δ′-LiAl3 (Pm-3m)
functional: DFT-PBEsol
incompressibility: 67 GPa

CdSiP₂ chalcopyrite, single point on the r2SCAN geometry
functional: RPA
incompressibility: 86 GPa
experiment: bulk modulus = 97 GPa (chalcopyrite)

calcite-type CdCO₃
functional: LAK, Reuss's bound, as under hydrostatic pressure
incompressibility: 103 GPa
experiment: bulk modulus = 97 GPa (calcite structure, powder, 300 K, high-pressure energy-dispersive XRD)

BaZnF₄ (No. 36)
functional: r2SCAN+rVV10
incompressibility: 63 GPa

CsSCN (No. 62)
functional: DFT (LDA)
incompressibility: 19 GPa
experiment: bulk modulus = 13.2 GPa (adiabatic)

w-InN
functional: PBEsol, Reuss's bound at 300 K, on the crystal relaxed again in that
incompressibility: 132 GPa
experiment: bulk modulus = 139 GPa (wurtzite, from measured elastic constants)

delafossite CoPdO₂
functional: HSE06+D3
incompressibility: 247 GPa
experiment: bulk modulus = 224 GPa (3-layer polytype, powder, high-pressure XRD to 10 GPa)

euclase (BeAlSiO₄(OH))
functional: B3LYP
incompressibility: 154 GPa
experiment: bulk modulus = 159 GPa (euclase, single crystal, isothermal, pressure derivative assumed 4, static compression)

perovskite NaMgF₃ (No. 62)
functional: PBEsol, Reuss's bound at 300 K, on the crystal relaxed again in that
incompressibility: 65 GPa
experiment: bulk modulus = 75.6 GPa (single crystal, Brillouin scattering)

rutile GeO₂ (No. 136)
functional: BEEF-vdW, Reuss's bound, as under hydrostatic pressure
incompressibility: 188 GPa
experiment: bulk modulus = 265 GPa (rutile)

BeAl₂O₄ (No. 62)
functional: PET-MAD, Reuss's bound at 300 K, on a structure that the potential relaxed and DFT didn't
incompressibility: 211 GPa
experiment: bulk modulus = 242 GPa (chrysoberyl, single crystal, isothermal, pressure derivative assumed 4, static compression)

Ca₂CuO₃ (No. 71)
functional: r2SCAN+D4, Reuss's bound, as under hydrostatic pressure
incompressibility: 122 GPa

CsCl-type CsBr (Pm-3m)
functional: revPBE+D3
incompressibility: 12 GPa
experiment: bulk modulus = 16.7 GPa

alpha-Fe₂O₃ (No. 167)
functional: DFT (LDA)
incompressibility: 306 GPa
experiment: bulk modulus = 207 GPa (corundum type (alpha), single crystal, single-crystal XRD compression)

wurtzite GaN (P63mc)
functional: r2SCAN0
incompressibility: 214 GPa
experiment: bulk modulus = 187 GPa (wurtzite, high-pressure X-ray diffraction)

rock-salt CaSe
functional: OFR2
incompressibility: 54 GPa
experiment: bulk modulus = 49 GPa (rock-salt)